DFT results

Q: What does PBE give for the (100) face of monoclinic Mo5Ti in P2/m (8.3 Å thick layer)?
A: The surface energy is 3.19 J/m².

Q: What does PBE give for the (11-20) face of hexagonal AuCuSn2 in P-6m2 (10.8 Å thick layer)?
A: The surface energy is 0.67 J/m².

Task: estimate the LDA result for the (010) surface of SnGeSb2Te5 in Cm (9.3 Å film).
Answer: work function 4.79 eV

Task: estimate the PBE result for the point defect V_Sn× (site 1 of 3) in trigonal Ge4SiSn3 in P3m1 (32-site supercell, all Δμ = 0 relative to the elemental phases).
Answer: formation energy 2.29 eV

Q: What does PET-OMAD-S (machine-learned potential) give for cubic Rh3Ru in Pm-3m?
A: The elastic Debye temperature is 534.1 K.
Experimentally, Rh0.75Ru0.25 (alloy, Fm-3m) has a Debye temperature of 396.9 K (calorimetric, from 1.4 to 4.2 K data, low-temperature specific heat).

Q: What does PBEsol give for the (111) face of cuprite Cu2O (12.4 Å thick layer)?
A: The electron affinity is 4.42 eV.
Experimentally, Cu2O (Pn-3m) has an electron affinity of 3.1 eV (approximate value).

Q: What does PBEsol give for the (010) face of orthorhombic HfSi4Ti in Amm2 (7.2 Å thick layer) (remark: doubtful: it includes the strain energy of another functional's geometry)?
A: The surface energy is 2.18 J/m².

Task: estimate the PET-OMAD-S (machine-learned potential) result for orthorhombic Ca2SnZn in Amm2.
Answer: formation energy -0.48 eV per atom

Q: What does WC give for rhombohedral AlGaPSb in R3m?
A: The calculated band gap is 0.00 eV.

Q: What does PET-OMat-S (machine-learned potential) give for hexagonal CuSnTi in P63mc?
A: The formation energy is -0.22 eV per atom.

Q: What does PBE give for the (11-20) face of trigonal K2PPb2Sb in P3m1 (4.4 Å thick layer)?
A: The mean distance to the nearest neighbour is 2.926 Å, the distance between the film's outermost nuclei is 3.178 Å and the shortest distance between two atoms is 2.583 Å.

Task: estimate the HSE06 result for the (010) face of monoclinic Ge2Sb2Te5 in Cm (6.0 Å thick layer).
Answer: calculated smallest direct gap 0.703 eV
In the lab, bulk Ge2Sb2Te5 (alloy, P-3m1) shows an optical gap of 0.5 eV (optical absorption edge).

Task: estimate the r²SCAN+rVV10 result for the (001) face of monoclinic GeNi2Si in P21 (4.6 Å thick layer).
Answer: density of states within about 0.2 eV of the Fermi level 0.394 states/eV per atom

Task: estimate the HSE06@PBE result for the (11-20) face of trigonal AlAsIn2P2 in P3m1 (6.2 Å thick layer).
Answer: ionization potential 5.74 eV

Q: What does PBE give for the (10-10) face of rhombohedral Pb4S3Se in R-3m (6.1 Å thick layer)?
A: The electron affinity is 4.12 eV.

Q: What does r²SCAN+rVV10 give for the point defect S_N (site 6 of 8) in trigonal CrN4NbW2 in P3m1 (4.17% S-doped)?
A: The density of states within about 0.4 eV of the Fermi level is 0.446 states/eV per atom.

Task: estimate the vdW-DF-C09 result for the (11-20) face of rhombohedral AlO3Sc in R3c (10.1 Å thick layer).
Answer: ionization potential 6.72 eV

Task: estimate the PBE result for CHf2Sn MAX phase.
Answer: density of states within about 0.4 eV of the Fermi level 0.358 states/eV per atom

Q: What does PET-MAD-S 1.6 (machine-learned potential) give for rhombohedral BiGaMg4 in R-3m?
A: The shear modulus (Hill average) is 26.69 GPa, the Young's modulus (Hill average) is 66.32 GPa, the elastic constant C11 is 80.91 GPa, the elastic constant C12 is 22.88 GPa, the elastic constant C13 is 25.23 GPa and the elastic constant C33 is 77.78 GPa.

Q: What does LAK give for the (11-20) face of hexagonal AsBeNa in P63/mmc (3.8 Å thick layer)?
A: The electron affinity is 2.41 eV.

Task: estimate the SevenNet-0 (machine-learned potential) result for the (001) face of cubic Cd in Fm-3m (6.8 Å thick layer).
Answer: surface energy 0.37 J/m²
Experimentally, Cd (phase not stated) has a mean surface energy of 0.67 J/m² (573 K).

Task: estimate the PBE+D3 result for the point defect V_Ga× (site 2 of 2) in trigonal Ga2InN3 in P3m1 (24-site supercell, all Δμ = 0 relative to the elemental phases) (remark: doubtful: it includes the strain energy of another functional's geometry).
Answer: formation energy 6.98 eV

Q: What does LDA give for hexagonal PbS2Ta in P-6m2?
A: The lattice constant a is 3.301 Å, the lattice constant c is 8.837 Å, the density is 9.003 g/cm³, the mean distance to the nearest neighbour is 2.557 Å and the mean distance from S to its 3 nearest neighbours is 2.450 Å.

Q: What does PET-OMat-S (machine-learned potential) give for the (100) face of orthorhombic CuMn2Sn in Ama2 (8.6 Å thick layer)?
A: The surface energy is 1.01 J/m².

Q: What does PBEsol give for the (110) surface of TiRuAgAl in F-43m (4.4 Å film) (remark: doubtful: it includes the strain energy of another functional's geometry)?
A: The surface energy is 1.67 J/m².

Q: What does r²SCAN give for rhombohedral AsGaInN in R3m?
A: The volume is 18.9 Å³ per atom.

Q: What does r²SCAN give for the (100) surface of TiW in Cmmm (7.9 Å film)?
A: The surface energy is 2.75 J/m².

Q: What does r²SCAN give for an ultrathin sheet of tetragonal Ni2SeTe in P4mm (3 ML) (remark: doubtful)?
A: The work function is 5.10 eV.

Q: What does PBE give for the (110) face of MoSi2-type Ti2Zn (10.6 Å thick layer)?
A: The work function is 4.23 eV.

Task: estimate the PBE result for the (001) face of orthorhombic GeSiW in Cmcm (7.0 Å thick layer).
Answer: work function 4.36 eV

Q: What does PBEsol give for an ultrathin sheet of Mo2Se3Te?
A: The formation energy is -0.58 eV per atom.

Task: estimate the PBE result for the (11-20) face of hexagonal FeNi in P-6m2 (6.2 Å thick layer).
Answer: net magnetic moment 1.79 μB per atom